Within r2SCAN+rVV10, cubic VMnNi₆ (Fm3̄m, No. 225) is found to have a mass density of 8.68 g/cm^3, a decomposition energy ΔEd (compound minus competing phases) of 47 meV per atom, a cohesive energy of the solid of 4.90 eV per atom and a Fermi-level density of states of 0.61 per eV per atom.

Within GGA-PBE, tetragonal MnRhAs (P4/nmm, No. 129) is found to have a magnetization M of 1.1 μB per atom.

Within r2SCAN+D3, HfTeO5 (P-1) is found to have a magnetization M of 0.0 μB per atom.

Within r²SCAN, hexagonal Mn₆CuBi₆ (P6̄2m, No. 189) is found to have a maximum on-site magnetic moment of 4.12 μB, a saturation magnetic polarisation Js of 0.93 T, an absolute value of the spin polarization at EF of 13 % and a min(E_non-FM) − EFM of 81 meV per magnetic atom.

orthorhombic Ca₅MgB₂N₆ (Pmm2, No. 25) was studied in r²SCAN, where its mass density equals 2.77 g/cm^3, its decomposition energy ΔEd (compound minus competing phases) equals 67 meV per atom and its cohesive energy of the solid equals 4.98 eV per atom.

Within r2SCAN+U, triclinic Li₁₀Ni₂₇Sn₃O₄₀ (P1, No. 1) (remark: the magnetic order is undecided) is found to have a magnetization M of 0.1 μB per atom.

Within r2SCAN+rVV10, orthorhombic Na₂FePo₂ (Ibam, No. 72) is found to have a calculated bandgap of 1.2 eV.

monoclinic calcium chromite (P2₁/m, No. 11) was studied in r²SCAN, where its magnetization M equals 0.0 μB per atom.

Within r²SCAN, rhombohedral SrRhF₆ (R3̄, No. 148) is found to have a V/N of 15 Å^3/atom.

Within r²SCAN, tetragonal Ba₂MnZn₂P₂O₂ (I4/mmm, No. 139) is found to have a V/N of 18 Å^3/atom.

monoclinic NaBaBO₃ (C2/m, No. 12) was studied in PBE0, where its E_f equals -2.6 eV per atom.

Within r2SCAN+U, rhombohedral Mn₂ScMoO₆ (R3, No. 146) is found to have a V/N of 11 Å^3/atom.

Within r²SCAN, orthorhombic TaNiIr₂ (Pmma, No. 51) is found to have a maximum on-site magnetic moment of 0.28 μB, a saturation magnetic polarisation Js of 0.00 T, an absolute value of the spin polarization at EF of 0.0 % and a min(E_non-FM) − EFM of 0.0 meV per magnetic atom.

tetragonal TiFe (P4mm, No. 99) was studied in r²SCAN, where its V/N equals 13 Å^3/atom. In experiments on TiFe (Pm-3m), the volume is 13.18 Å³/atom (diffraction).

Within r2SCAN+rVV10, rhombohedral CsPt₂Se₃ (R3̄m, No. 166) is found to have a V/N of 28 Å^3/atom.

monoclinic BaZrB₂O₆ (C2, No. 5) was studied in HSE, where its calculated smallest direct gap equals 4.64 eV.

Within r²SCAN, hexagonal LaYAu₂Ge₂ (P6̄m2, No. 187) is found to have a magnetization M of 0.0 μB per atom.

CdPoO3 (R-3) was studied in HSE, where its calculated smallest direct gap equals 2.87 eV.

Within GGA-PBE, tetragonal K₂BaSnSe₄ (I4̄2d, No. 122) is found to have a V/N of 34 Å^3/atom.

Within GGA-PBE, tetragonal CeRuAg₂ (P4/nmm, No. 129) is found to have a mass density of 9.61 g/cm^3, a decomposition energy ΔEd (compound minus competing phases) of 91 meV per atom, a cohesive energy of the solid of 4.13 eV per atom and a Fermi-level density of states of 1.08 per eV per atom.

tetragonal lithium holmium fluoride (I4₁/a, No. 88) was studied in r²SCAN, where its mass density equals 5.88 g/cm^3 and its decomposition energy ΔEd (compound minus competing phases) equals -12 meV per atom. Experiment gives it a density of 5.7 g/cm³ (scheelite, from lattice constants).

orthorhombic Mg₂(OH)₃Cl (Pmn2₁, No. 31) was studied in r2SCAN+rVV10, where its magnetization M equals 0.0 μB per atom.

monoclinic Cs₃Mn₂F₉ (C2, No. 5) was studied in r2SCAN+U+rVV10, where its V/N equals 17 Å^3/atom.

monoclinic Mg₂Cu₂ZnSi (C2/m, No. 12) was studied in r²SCAN, where its E_f equals -0.2 eV per atom.